Cu4ZrS4 in I-42m, No. 121, under biaxial strain of +0.8% in the (110) plane by HISS -> calculated band-gap energy 3.22 eV
SnGe3C2 in P3m1, at 5 GPa by WC -> calculated band-gap energy 0.00 eV
AuZn3 in P63/mmc by HSE12s -> calculated band-gap energy 0.00 eV; vs experiment: AuZn3 (primitive cubic, Pm-3n): band gap = 0 eV (a metal, no gap)
Rb2AuBi in Cmcm, No. 63 by r²SCAN -> calculated band-gap energy 1.16 eV
gallium mononitride in P42/mnm, No. 136 by HSE06 -> calculated band-gap energy 3.23 eV; vs experiment: GaN (wurtzite, P63mc): band gap = 3.51 eV (2 K)
In2SeMoO8 in Cmmm, No. 65 by r²SCAN -> calculated band-gap energy 0.00 eV
MgZnCd2Te4 in Pm, No. 6 by HSEsol -> calculated band-gap energy 1.94 eV
Bi2InS4Cl in C2/m, No. 12 by DD-RSH-CAM+SOC -> calculated band-gap energy 2.28 eV
LuMn2Si2 in I4/mmm by HSE06 -> calculated band-gap energy 0.00 eV
Ca3S2Se in Immm, No. 71 by HSE06 -> calculated band-gap energy 3.22 eV
VF2Cl2 in P2/c, at 4.5 GPa by rVV10 -> calculated band-gap energy 0.00 eV
AgCu2PSe4 in I-42m, No. 121 by r²SCANh -> calculated band-gap energy 1.27 eV
LiAg4H5 in I4/m, No. 87, at the lattice parameters of LiAg4F5 by r²SCAN -> calculated band-gap energy 0.33 eV
YZn2AlGa in F222, No. 22 by OFR2 -> calculated band-gap energy 0.00 eV
Cd3Hg2SeTe4 in R3m, -0.8% biaxial strain in the (10-10) plane by HISS -> calculated band-gap energy 0.96 eV
In3Ga3Sb2P4 in Cm, No. 8 by r²SCAN -> calculated band-gap energy 0.39 eV
alpha-elemental tin, +4.5% shear deformation between [110] and [001] by MS1 -> calculated band-gap energy 0.00 eV; vs experiment: unstrained Sn (Fd-3m): band gap = 0 eV (at an unstated temperature)
SrPtAs2O8 in C2/m, No. 12, at the lattice parameters of BaPtAs2O8 by PBEsol -> calculated band-gap energy 1.33 eV
ScInS2 in R-3m by LDA -> calculated band-gap energy 0.33 eV
calcium dioxide in C2/c, No. 15, [010] axis strained uniaxially by +3% by r²SCAN -> calculated band-gap energy 3.72 eV
NbRu2 in I4/mmm, No. 139 by TASK -> calculated band-gap energy 0.00 eV
potassium bisulfide in P21/m, No. 11, under biaxial strain of -1.2% in the (001) plane by PBEsol+D3 -> calculated band-gap energy 3.33 eV
MgLaPd2Si in I-4m2, on the lattice of MgLaPd2Ga by LDA -> calculated band-gap energy 0.00 eV
CdO in I4/m, +3.6% uniaxial strain along [100], other dimensions held by r²SCAN -> calculated band-gap energy 0.59 eV; vs experiment: unstrained CdO (Fm-3m): optical gap = 2.2 eV